First-principles data

Crystal	Space group	Case	Theory	Remark	Atomic volume [Å^3/atom]	observed
InTlBa2Br5Cl	P1, #1	-	r2SCAN+SOC	-	41.9	-
Au5Cr	Cmmm, #65	ε_biax = -2.25% in the (001) plane	HSE	-	17.1	-
CuAu-ordered Ga0.5Al0.5N	-	-	r²SCAN	-	10.9	-
ordered MgS0.4Se0.2Te0.4	Cm, #8	-	GGA-PBEsol	-	27.1	-
Sn2HfTe6	P-3m1, #164	ε_biax = +1% in the (0001) plane	rVV10	-	33.0	-
WIr	I41/amd	-	HISS	-	14.7	WIr (Pmma): volume 14.78 Å³/atom (diffraction)
cinnabar (HgS)	P3221	-	rVV10	-	25.1	volume 23.55 Å³/atom (diffraction)
BeZn5SSe5	Pm	at 1 GPa	r²SCAN	-	21.0	-
Ba2N2F	C2/c	+1% biaxial strain in the (001) plane	HSE	-	20.4	-
LaZnGa	Ima2	-	MACE-MPA-0 (machine-learned potential)	-	22.8	-
ordered Cs0.5Rb0.5AlS2	C2, #5	-	r2SCAN-L	-	29.3	-
AgAuZrMg	F-43m, #216	-	TM	-	18.5	-
L12 Fe3Ge	-	-	r²SCAN	-	12.3	Fe3Ge (P63/mmc): volume 12.21 Å³/atom (diffraction)
Li2BaMg2Ga2	R-3m	-	LDA	-	22.6	-
La3O4Br	P4/mmm, #123	-	rMS-RPBEl	-	20.8	-
Cu4NiCo	P4/mmm, #123	-	HSE	doubtful	11.9	-